Computed values

Q: What does rev-vdW-DF2 give for monoclinic GaInS3 [C2/m, No. 12] ((001) in-plane biaxial strain of +1%, no out-of-plane cell relaxation) (remark: doubtful)?
A: The hole effective mass (harmonic mean over directions) is 1.106 m₀.

Task: estimate the MACE-MPA-0 (machine-learned potential) result for monoclinic NiPd3Ge2Si2 [Pm, No. 6] (+1.5% [100] uniaxial strain).
Answer: strain-induced change in total energy 1.303 meV/atom and σ_uniaxial (tensile > 0) 1.866 GPa

Task: estimate the MACE-MPA-0 (machine-learned potential) result for tetragonal NbInO4 [P-4m2, No. 115].
Answer: heat of formation -2.20 eV atom⁻¹

Q: What does DFT-PBE give for trigonal ReMoSe4 [P-3m1, No. 164] (remark: doubtful: it includes the strain energy of another functional's geometry)?
A: The heat of formation is -0.33 eV atom⁻¹.

Task: estimate the DFT (LDA) result for rocksalt AgCl (remark: without LO-TO splitting).
Answer: highest phonon wavenumber at q = 0 (without LO–TO splitting) 130 cm-1
Experiment gives it a highest zone-centre phonon of 119 cm⁻¹ (25 K, far-infrared reflection).

Q: What does PET-OMAD-S (machine-learned potential) give for ScNbO4 [P-4m2]?
A: The average volume per atom is 10.4 Å^3/atom.

Q: What does MACE-MPA-0 (machine-learned potential) give for hexagonal SiSb2O7 [P6_3/m, No. 176]?
A: The heat of formation is -1.66 eV atom⁻¹.

Q: What does LDA (VWN) give for tetragonal SnTiPb2O6 [P4/mmm, No. 123]?
A: The computed Eg (direct) is 1.817 eV.

Task: estimate the DFT-PBEsol result for Y3Ga2Al3N8 [Cm].
Answer: average volume per atom 10.9 Å^3/atom

Q: What does PBE+D3 give for Al4Sb3P [P-43m]?
A: The average volume per atom is 27.0 Å^3/atom.

Task: estimate the DFT-PBEsol result for trigonal AlGa3N3Sb [P3m1, No. 156].
Answer: lowest zone-center optical phonon frequency (negative if imaginary) 28.13 cm-1

Q: What does PET-OMat-S (machine-learned potential) give for hexagonal HgPb5S6 [P-6m2, No. 187]?
A: The heat of formation is -0.37 eV atom⁻¹.

Q: What does DFT-PBE give for monoclinic Ge3Si5 [Cm, No. 8]?
A: The computed Eg (direct) is 0.382 eV.

Task: estimate the rigid-ion Morse (force field) result for trigonal Zn2MgO3 [P3m1, No. 156] (under biaxial strain of +1.5% in the (0001) plane).
Answer: average volume per atom 12.0 Å^3/atom

Q: What does DFT-PBE give for cubic Cd3Pd [Pm-3m, No. 221]?
A: The Voigt-Reuss-Hill Poisson ratio ν_VRH is 0.369, the isotropic aggregate VP is 3.433 km/s, the transverse wave speed cT in a polycrystalline solid is 1.564 km/s and the Debye temperature from elastic constants is 195.5 K.

Q: What does GW (G₀W₀@PBE) give for HfTi3O8 [C2/m] (+2.25% shear strain between [100] and [010]) (remark: doubtful: differences from other cells or methods may come from unequal k-meshes, smearings or other settings)?
A: The computed band gap is 3.33 eV.

Task: estimate the PET-OMat-S (machine-learned potential) result for orthorhombic Pd2GeSi [Pmc2_1, No. 26].
Answer: lowest zone-center optical phonon frequency (negative if imaginary) 79.51 cm-1

Task: estimate the HSE06@PBE result for LiAuS [Fddd].
Answer: computed Eg (direct) 2.128 eV

Q: What does DFT-PBEsol give for cubic TlCsCl3 [Fm-3m, No. 225]?
A: The computed Eg (direct) is 1.364 eV.

Task: estimate the PBE+D3(BJ) result for MoSSe [Cm] (+1% biaxial strain in the (100) plane).
Answer: hole effective mass (harmonic mean over directions) 0.781 m₀, strain-induced change in total energy 2.608 meV/atom and average in-plane stress (tensile positive) 2.401 GPa

Q: What does DFT-PBEsol give for Mo2Se3Te [P3m1] (+1.6% biaxial strain in the (0001) plane)?
A: The conduction-band effective mass is 0.70 m₀.

Q: What does DFT-PBEsol give for VCuI2F [C2/m] (at 6 GPa)?
A: The computed band gap is 0.00 eV.

Q: What does DFT-r2SCAN give for Sc3AlN4 [Cm]?
A: The conduction-band effective mass is 0.49 m₀.

Q: What does DFT-PBEsol give for tetragonal Ni3CoFe4 [P4mm, No. 99] (under biaxial strain of +1.2% in the (100) plane)?
A: The near-Fermi-level density of states (DOS, window half-width ≈ 0.2 eV) is 1.010 states/eV per atom, the spin polarisation near the Fermi level is -46.62 %, the highest spin moment of any atom is 2.493 μ_B, the strain-induced change in total energy is 3.723 meV/atom and the average in-plane stress (tensile positive) is 4.859 GPa.

Q: What does DFT-PBE give for monoclinic Zn4Cd2S3Te3 [Cm, No. 8]?
A: The heat of formation is -0.55 eV atom⁻¹.

Task: estimate the DFT-PBE result for Sn4GeSTe4 [R3m] (+1% biaxial strain in the (11-20) plane).
Answer: average volume per atom 31.0 Å^3/atom

Q: What does DFT-r2SCAN give for a sheet of GeSSe (on the lattice of SnSSe) (remark: doubtful)?
A: The E_vac − E_VBM is 7.04 eV.

Task: estimate the DFT-PBEsol result for an isolated sheet of PbS (using the PbSe cell parameters).
Answer: mean nearest-neighbour distance 2.632 angstrom, geometric thickness (center to center of the outermost atoms) 2.702 angstrom and average S-site bond length (5 nearest neighbors) 2.971 angstrom

Q: What does DFT (LDA) give for rhombohedral ZnMgO2 [R-3m, No. 166]?
A: The GH is 89.68 GPa, the aggregate Young's modulus Y (VRH) is 231.1 GPa and the energy relative to the Pmn21 phase is -21.44 meV/atom.

Task: estimate the GW (G₀W₀@PBE) result for anatase-type ZrO2 [I4_1/amd, No. 141].
Answer: computed band gap 5.65 eV
Experiment gives ZrO2 (P21/c) a band gap of 5.5 eV.

Task: estimate the optB88-vdW result for tetragonal NbZr2Hf2N5 [I4/mmm, No. 139] (under biaxial strain of +2% in the (110) plane).
Answer: near-Fermi-level density of states (DOS, window half-width ≈ 0.2 eV) 0.319 states/eV per atom

Q: What does optB88-vdW give for C54 TiSi2 (+0.75% [100] uniaxial strain)?
A: The average volume per atom is 14.5 Å^3/atom.
When unstrained TiSi2 (Fddd) is measured, the volume is 14.14 Å³/atom (diffraction).